Calculated properties

| formula | symmetry | case | functional | remark | result | experiment |
|---|---|---|---|---|---|---|
| ZrHf2Se4Te2 | No. 156 | - | r2SCAN+rVV10 | - | bulk modulus 31 GPa | - |
| HfSSe | No. 156 | - | HSE06+D3(BJ) | - | V/N 22.5 Å³/atom | - |
| AlWTi2 | No. 225 | - | PET-OMAD-S (machine-learned potential) | - | V/N 15.5 Å³/atom | - |
| SnInRh | No. 46 | - | optB88-vdW | - | DOS within ~0.4 eV of E_F 0.473 states/eV per atom | - |
| SnCaNaK | No. 216 | - | PET-OMat-S (machine-learned potential) | - | Voigt–Reuss–Hill shear modulus 13.91 GPa; Young's modulus (Voigt–Reuss–Hill average) 33.79 GPa; elastic stiffness coefficient c11 35.71 GPa; elastic stiffness coefficient c12 11.71 GPa; elastic stiffness coefficient c44 15.36 GPa; Poisson's ratio from the Hill-averaged bulk and shear moduli 0.214 | - |
| AlGaCdSTe3 | No. 1 | - | HSE06 | - | computed bandgap 2.42 eV | - |
| Ta2NbAu | P4/mmm | - | LDA | - | lowest Γ-point phonon frequency excluding acoustic modes (imaginary reported as negative) 107.6 1/cm | - |
| FeSr2O2F2 | No. 139 | -2.4% uniaxial deformation along [110] | r2SCAN | - | V/N 14.5 Å³/atom | - |
| Hf2PSe2 | No. 166 | - | rVV10 | - | lowest Γ-point phonon frequency excluding acoustic modes (imaginary reported as negative) 69.87 1/cm | - |
| CdGaAsS | R3m | +2% biaxial strain in the (0001) plane | HSE06 | - | computed bandgap 1.27 eV | - |
| Mo3Ta3Sb2 | No. 155 | - | TM | - | DOS within ~0.2 eV of E_F 0.517 states/eV per atom | - |
| Nb3Fe | Fm-3m | - | r2SCAN | doubtful: a missing or small moment may come from starting with too little spin, or none | theoretical density 8.775 g cm⁻³; avg. NN distance r_NN 2.740 Å; unit-cell edge length a 6.327 Å; average of the 8 shortest interatomic distances from the Fe site 2.740 Å | - |
| GaGeTe | C2/m | +1.5% uniaxial strain along [100] | r2SCAN+rVV10 | without LO-TO splitting | highest optical phonon frequency at Γ 295 1/cm | unstrained GaGeTe (alpha, trigonal layered, R-3m): highest zone-centre phonon 296 cm⁻¹ (300 K, Raman scattering) |
| SrCaMn4Ge4 | Cmmm | - | HSEsol | - | magnetic moment 1.67 μ_B/atom | - |
| La2InGe | Amm2 | - | mBEEF | - | DOS within ~0.2 eV of E_F 0.953 states/eV per atom; mean carrier speed at the Fermi energy 2.371 10⁵ m/s | - |
| PdMoNb | No. 129 | - | PBEsol | - | lowest Γ-point phonon frequency excluding acoustic modes (imaginary reported as negative) 103.9 1/cm | - |